DFT results

DFT (PBEsol) run on trigonal Ga2NAs (11-20) (P3m1), 7.1 Å thin film finished: electron affinity = 4.4 eV
DFT (PBE) run on Pt2GeSi (Pmn21), (100) surface, 3.6 Å film finished: work function = 4.8 eV
r2SCAN meta-GGA run on tetragonal LaPd2Sb2 (P4/nmm) finished: lattice constant a = 4.696 Å, lattice constant c = 10.42 Å, density = 8.606 g/cm³, mean distance to the nearest neighbour = 2.804 Å, shortest distance between two atoms = 2.605 Å [expt.: a = 4.568, c = 10.266 Å (CaBe2Ge2 type, polycrystal, x-ray diffraction)]
DFT (PBEsol) run on HfTiV2O8, sheet finished: formation energy = -2.6 eV/atom
DFT-LDA run on hexagonal-diamond Ge (10-10) (P6_3/mmc), hydrogen-terminated film, 10.4 Å thick finished: electron affinity = 3.8 eV
PBE+D3(BJ) run on 2H-WSSe (P6_3mc), two-dimensional (2D) nanosheet, number of layers: 2 (remark: doubtful) finished: ionization potential = 4.3 eV
r2SCAN meta-GGA run on baddeleyite TiO2 (001), 5.0 Å thin film finished: surface energy = 0.8 J/m2 [expt.: TiO2 (rutile, P42/mnm): mean surface energy = 2.2 J/m² (calorimetry)]
HSE06 hybrid DFT run on 9R-ZnS (R3m) finished: computed band gap = 3.5 eV [expt.: ZnS (β, F-43m): band gap = 3.6 eV (0 K)]
DFT-LDA run on Zn2AsBr (R3m), (11-20) surface, 10.1 Å film finished: mean distance to the nearest neighbour = 2.367 Å, distance between the film's outermost nuclei = 8.869 Å, shortest distance between two atoms = 2.289 Å
DFT (PBEsol) run on tetragonal Fe2CoMn (110) (P4/mmm), 7.8 Å thin film finished: work function = 4.9 eV
PBEsol0 run on vacancy-ordered double perovskite Rb2TeCl6, neutral V_Te defect, 36-site supercell finished: computed widest gap near the Fermi level = 3.118 eV, computed gap between filled and empty levels = 1.369 eV [expt.: undoped Rb2TeCl6 (Fm-3m): optical gap = 2.38 eV (300 K, diffuse reflectance)]
vdW-DF run on rhombohedral ordered In0.6Ga0.4P0.2As0.8 (R3m) finished: computed band gap = 0.0 eV
DFT (PBE) run on WC-type TaC finished: density of states within about 0.4 eV of the Fermi level = 0.735 states/eV per atom
r2SCAN meta-GGA run on monoclinic Nb4CN (010) (P2_1/m), 4.7 Å thin film finished: surface energy = 2.9 J/m2
DFT (PBE) run on monoclinic Ga2Al2As3Bi (Pm), S_As defect (site 2 of 3), 1 of 12 replaced (remark: doubtful) finished: substitution energy = -0.1 eV
r2SCAN meta-GGA run on tetragonal K4Ta2Sb2O11N (P4mm), pair arrangement: intermediate finished: net spin moment of the cell = 2 μB, largest spin moment on one atom = 1.277 μB
DFT (PBE) run on Al2PSb (R3m), neutral Sb-on-Al antisite (next to 3 P and 1 Sb), 28-atom cell, from the pure elements (remark: doubtful) finished: formation energy = 1.6 eV
DFT (PBE) run on beta-MoB2 (R-3m) finished: lattice constant a = 3.015 Å, lattice constant c = 20.97 Å, density = 7.095 g/cm³, mean distance to the nearest neighbour = 1.935 Å, shortest distance between two atoms = 1.742 Å [expt.: a = 3.008, c = 20.886 Å (powder, 300 K, X-ray diffraction), density = 7.12 g/cm³ (rhomb)]
DFT (PBE) run on orthorhombic TiTaAgAl3 (Amm2), neutral V_Al defect (site 2 of 3), 36-atom supercell, referenced to the pure elements finished: formation energy = 2.3 eV
r2SCAN meta-GGA run on hexagonal V2WC3 (P-62c) (remark: doubtful: it includes the strain energy of another functional's geometry) finished: formation energy = -0.2 eV/atom
DFT (PBEsol) run on monoclinic Ag3In2BiO6 (C2/m) finished: electron effective mass = 0.98 m_e
DFT (PBE) run on trigonal GeSi5 (P3m1) finished: lattice constant a = 3.887 Å, lattice constant c = 19.27 Å
DFT (PBE) run on Pd2PtNi3Ge2Si (Pm) finished: volume = 14 Å³/atom
PBE0@PBE run on orthorhombic Li2AgSb (Cmcm) finished: computed widest gap near the Fermi level = 1.147 eV, computed gap between filled and empty levels = 1.147 eV